Crystal  Symmetry  Case  Functional  Remark  Result  measured
YScGe2  Amm2  -  HSE06 hybrid DFT  without LO-TO splitting  highest zone-center phonon frequency 238 cm-1  -
AgSbS2  Pnma, #62  -  SevenNet-0+D3(BJ) (machine-learned potential)  -  formation energy -0.27 eV/atom  AgSbS2 (phase not stated): formation enthalpy = -103 kJ/mol (298 K, EMF)
ordered In0.6Al0.4P0.6As0.4  Imm2, #44  (001) plane strained biaxially by +1%  HSE06 hybrid DFT  -  lowest optical phonon at the zone centre (negative if imaginary) 51.12 cm⁻¹  -
tantalum carbide Ta6C5  C2/m, #12  biaxially strained by +2% in the (001) plane, cell otherwise fixed  r2SCAN meta-GGA  -  mean distance to the nearest neighbour 2.164 Å; shortest distance from C to its first shell of neighbours 2.128 Å; longest distance from C to its first shell of neighbours 2.291 Å  -
niobium lead carbide Nb2PbC  P6_3/mmc, #194  -  DFT (PBEsol)  -  lowest optical phonon at the zone centre (negative if imaginary) 51.18 cm⁻¹  -
Ti4N2PSe  P-6m2, #187  -  MACE-MPA-0 (machine-learned potential)  -  volume 12.6 Å³/atom  -
YNi3Ga2 intermetallic  Cmmm, #65  -  HSE06 hybrid DFT  doubtful: it includes the strain energy of another functional's geometry  formation energy -0.55 eV/atom  -
calcium lutetium sulfide CaLuS2  P4/mmm, #123  -  PET-MAD-S 1.6 (machine-learned potential)  -  lowest optical phonon at the zone centre (negative if imaginary) 104.7 cm⁻¹  -
ZrGeO4  Pmn21  -  DFT (PBEsol)  -  transverse speed of sound in a polycrystal 4.306 km/s; elastic Debye temperature 641.7 K  -
strontium magnesium hydride SrMg2H6  P4/mmm, #123  at a pressure of 4 GPa  DD-r2SCANH  -  theoretical smallest direct gap 4.964 eV  -
InB2P2Sb  P3m1, #156  -  r2SCAN meta-GGA  without LO-TO splitting  highest zone-center phonon frequency 694 cm-1  -
VW intermetallic  Pm-3m, #221  superlattice with 1/1 periodicity  r2SCAN meta-GGA  -  phonon-limited resistivity at 300 K 7.9 μΩ cm  -
SrBiAsO6  P312  -2.4% biaxial strain in the (0001) plane  r2SCAN meta-GGA  without LO-TO splitting  highest zone-center phonon frequency 679 cm-1  -
AlZn intermetallic  I4_1/amd, #141  -  DFT-LDA  -  volume 14.8 Å³/atom  -
MnGa4 intermetallic  Im-3m, #229  biaxially strained by +2% in the (001) plane, cell otherwise fixed  DFT-LDA  -  net magnetic moment 0.00 μB/atom  -
cobalt aluminum boride Co3Al2B2  Cmmm, #65  -  r2SCAN meta-GGA  -  lowest optical phonon at the zone centre (negative if imaginary) 125.6 cm⁻¹  -
ordered CuAl0.5Ga0.5Se2  I-4, #82  -  PBEsol+U  -  volume 21.4 Å³/atom  -
rubidium silver niobium oxide Rb2AgNbO4  I-4, #82  -  MACE-MPA-0 (machine-learned potential)  -  elastic constant C44 11.45 GPa; highest zone-centre vibration of the computed cell 740.9 cm⁻¹; Poisson's ratio (Hill average) 0.387; longitudinal speed of sound in a polycrystal 3.312 km/s; transverse speed of sound in a polycrystal 1.422 km/s; elastic Debye temperature 173.3 K  -
lutetium indium niobium oxide LuInNb2O8  Cm, #8  -  r2SCAN+D3(BJ)-ATM  doubtful: it includes the strain energy of another functional's geometry  formation energy -2.91 eV/atom  -
ScTiAg  P4/nmm  -  PBEsol+SOC  doubtful: it includes the strain energy of another functional's geometry  formation energy -0.09 eV/atom  -
ordered Sn0.25Si0.75O2  P2/m, #10  -  PET-OMAD-S (machine-learned potential)  -  shear modulus (Hill average) 164.7 GPa; Young's modulus (Hill average) 407.9 GPa; Poisson's ratio (Hill average) 0.238; longitudinal speed of sound in a polycrystal 9.631 km/s; transverse speed of sound in a polycrystal 5.647 km/s; elastic Debye temperature 900.6 K  -
ordered CaGa2Se3.5S0.5  Pm, #6  -  DFT (PBEsol)  -  static dielectric constant 12.8  -
3R-NbS2  -  +1.5% shear, axes [11-20] and [0001]  GFN1-xTB (tight binding)  doubtful: it relaxed to a cell whose proportions differ from the given one's by over 8%; without LO-TO splitting  highest zone-center phonon frequency 344 cm-1  unstrained NbS2 (3-layer polytype, R3m): highest zone-centre phonon = 450 cm⁻¹ (Raman spectroscopy)
YTa2Si2C  P4/mmm, #123  -  DFT (PBEsol)  -  elastic constant C33 237.8 GPa; elastic constant C44 65.85 GPa; Drude plasma energy (mean over directions) 3.289 eV; Drude plasma energy (in the basal plane) 3.600 eV; Drude plasma energy (along c) 2.555 eV; resistivity times mean free path, ρλ (mean over directions) 19.55 10⁻¹⁶ Ω m²  -